Calculated properties

At the vdW-DF level, rhombohedral MgPbSeTe (R3m) shows a mean atomic volume of 30.2 A^3/atom.

According to DFT (PBEsol), hexagonal Si$_2$GeSn (P$\bar{6}$m2) (-1.2% biaxial strain in the (0001) plane) has a mean atomic volume of 23.5 A^3/atom.

At the EAM (force field) level, hexagonal Ag$_3$Au (P$\bar{6}$m2) shows a mean atomic volume of 17.0 A^3/atom.

At the PBE+D3(BJ) level, trigonal Ga$_4$Se$_3$S (P3m1) shows a mean atomic volume of 23.7 A^3/atom.

At the DFT (PBEsol) level, zinc blende HfC (F$\bar{4}$3m) (+1.5% uniaxial strain along [001]) shows a mean atomic volume of 15.8 A^3/atom.

At the PET-OMat-S (machine-learned potential) level, orthorhombic Cu$_3$Co (Cmmm) (-1.5% biaxial strain in the (001) plane) shows a mean atomic volume of 11.3 A^3/atom.

At the DFT (r2SCAN) level, GaAl2As2P (P3m1) shows a mean atomic volume of 22.0 A^3/atom.

According to DFT-LDA, orthorhombic CdHgSSe (Pmm2) has a mean atomic volume of 25.8 A^3/atom.

At the SevenNet-0 (machine-learned potential) level, monoclinic ScAlSi$_2$O$_7$ (C2) shows a mean atomic volume of 10.7 A^3/atom.

According to DFT-LDA, altaite (PbTe) has a mean atomic volume of 32.1 A^3/atom. In experiments on PbTe (Fm-3m), the volume is 33.61 Å³/atom (298 K, diffraction).

According to DFT (PBEsol), tetragonal SnCa$_2$PI$_3$ (P4/mmm) has a mean atomic volume of 32.7 A^3/atom.

According to DFT (PBEsol), tetragonal MnAl (P4/mmm) (remark: not the ground state) has a mean atomic volume of 12.4 A^3/atom.

At the PET-MAD-S 1.6 (machine-learned potential) level, hexagonal MgSiN$_2$ (P$\bar{6}$m2) shows a mean atomic volume of 13.4 A^3/atom.

According to PET-OMat-S (machine-learned potential), orthorhombic Pb$_2$Cs$_2$Br$_5$I (Cmmm) (-0.8% biaxial strain in the (010) plane) has a mean atomic volume of 44.3 A^3/atom.

According to rigid-ion Morse (force field), rutile SnO$_2$ has a mean atomic volume of 12.0 A^3/atom. Experiment gives it a volume of 11.91 Å³/atom (diffraction).

According to SevenNet-l3i5 (machine-learned potential), hexagonal CuF (P6$_3$mc) has a mean atomic volume of 11.8 A^3/atom.